Cs2NiO2(110) surface (#139), 6.2 Å thick
functional: PBEsol
electron affinity χ: 2.40 eV

Ge3C2S2 (#143), substitutional Cl impurity at the S site (ClS) (3-fold site), on 1 of 8 sublattice sites
functional: LDA
DOS near EF (about ±0.4 eV): 0.248 states/eV per atom

Pb3STe2 (I4/mmm)
functional: MACE-MPA-0 (machine-learned potential)
enthalpy of formation: -0.43 eV atom⁻¹

InAs, (001) film, about 14 Å thick, with Bi for the outermost As
functional: PBEsol
computed Eg: 0.00 eV

In2GeSiO7 (Cm), neutral H interstitial, 33-atom cell, from the pure elements
functional: LDA
ΔEf: 0.42 eV

Ga3AsSb2 (#156), substitutional S impurity at the Sb site (SSb) (site 1 of 2), +3% biaxial strain in the (0001) plane (cubic {111}), 1 in 8 substituted
functional: LDA
substitutional energy: -0.21 eV

beta-Si3N4
functional: HSE06@PBE
computed width of the largest electronic gap close to EF: 5.719 eV
computed electronic gap between occupied and empty levels: 5.719 eV
experimental value: Si3N4 (cubic spinel, Fd-3m): band gap = 4.8 eV (powder, soft X-ray absorption and emission spectroscopy)

NiZnS4(010) surface (#14), 5.7 Å thick
functional: r2SCAN
work function Φ: 5.14 eV

Mn2Pd3Ni3 (#115), substitutional Cu impurity at the Mn site (CuMn) (next to 4 Ni and 8 Pd), on 1 of 8 sublattice sites
functional: PBE
DOS near EF (about ±0.4 eV): 0.985 states/eV per atom
spin polarisation of the electronic states near the Fermi level: -20.95 %
total spin magnetic moment of the cell: 36.28 μ_B
maximum spin magnetic moment on a single atom: 3.757 μ_B

RbLiO (P63/mmc), (11-20) surface, 5.1 Å film
functional: PBE+D3(BJ)
remark: doubtful: it includes the strain energy of another functional's geometry
surface energy per unit area: 0.63 J/m2

HfMoN2 (#187)
functional: WC
DOS near EF (about ±0.4 eV): 0.285 states/eV per atom

NaSr2LaTi4O12 (#111), neutral Na-on-Ti antisite defect (NaTi), 40-atom cell, chemical potentials of the pure elements
functional: SevenNet-l3i5 (machine-learned potential)
ΔEf: 10.56 eV

GaBi(100) surface (#129), 7.0 Å thick
functional: PBEsol
DOS near EF (about ±0.2 eV): 0.544 states/eV per atom

α-LaC2(001) surface, 13.1 Å thick
functional: r2SCAN
DOS near EF (about ±0.2 eV): 0.331 states/eV per atom

WSTe (#164), two-dimensional crystal, 1-layer slab
functional: rev-vdW-DF2
remark: doubtful
electron affinity χ: 3.26 eV

ordered HgSe0.25S0.75 (#215)
functional: RPBE+D3
average volume per atom: 27.2 Å^3/atom

ordered Al0.25In0.75N (#156)
functional: PBE
remark: doubtful: the cell and its end members may not have kept one structure
mixing energy relative to AlN and InN in the P63mc structure: 94.53 meV per atom

Ga2Al3As4Sb(11-20) surface (#160), 6.1 Å thick
functional: MACE-MPA-0 (machine-learned potential)
surface energy per unit area: 0.56 J/m2

CdZn2S3 (P3m1), neutral S vacancy (site 4 of 6), 36-atom cell
functional: PBE0@PBE
computed width of the largest electronic gap close to EF: 2.980 eV
computed electronic gap between occupied and empty levels: 2.980 eV

wurtzite BeO(11-20) surface (#186), 10.8 Å thick
functional: r2SCAN+D4
VBM depth below vacuum: 7.71 eV

NbPbS2 (P63/mmc), I substituting for S, 1 in 16
functional: LDA
DOS near EF (about ±0.4 eV): 0.267 states/eV per atom

CdCl2-type CdBr2 (R-3m), neutral O interstitial, 36-atom cell
functional: PBE+D3(BJ)
maximum displacement of a host atom from its unrelaxed position: 0.787 angstrom

ordered Cs0.5K0.5F(110) surface (#123), 8.8 Å thick
functional: PBE+D3
VBM depth below vacuum: 4.90 eV

IrRhAl2(110) surface (#123), 6.3 Å thick
functional: PBEsol
work function Φ: 4.97 eV